Computed values

Formula, Space group, experiment, Theory, Remark, Elastic constant C11 [GPa], Elastic constant C12 [GPa], Elastic constant C13 [GPa], Elastic constant C33 [GPa], Elastic constant C44 [GPa]
trigonal Te, P3121, "C11 = 33 GPa (single crystal), C12 = 8.6 GPa (trigonal, adiabatic), C13 = 24.5 GPa (single crystal), C33 = 71.7 GPa (trigonal, single crystal, 298 K), C44 = 30.94 GPa (single crystal)", PET-OMAD-S+D3(BJ) (machine-learned potential), doubtful, 62.63, 46.05, 60.16, 68.21, 21.41